DFT results

[HSE06+D3] copper(I) iodide (P4/nmm): mean atomic volume = 24.8 Å^3/atom [lab value: CuI (F-43m): volume = 27.74 Å³/atom (diffraction)]
[r2SCAN+rVV10] RbGe2F5 (Ima2): mean atomic volume = 19.2 Å^3/atom
[PBE] Ba2EuPt2 (P-3m1): mean atomic volume = 37.8 Å^3/atom
[r2SCAN+D4] 1T-germanium ditelluride: mean atomic volume = 28.6 Å^3/atom
[r2SCAN] arsenic oxychloride (P21/c): mean atomic volume = 20.8 Å^3/atom
[r2SCAN] Heusler LuPd2In (Fm-3m): mean atomic volume = 18.5 Å^3/atom
[r2SCAN+rVV10] CsCl-type thallium bromide (Pm-3m): mean atomic volume = 30.7 Å^3/atom [lab value: volume = 31.52 Å³/atom (diffraction)]
[r2SCAN+rVV10] Zr11Te8 (P2/m): mean atomic volume = 26.9 Å^3/atom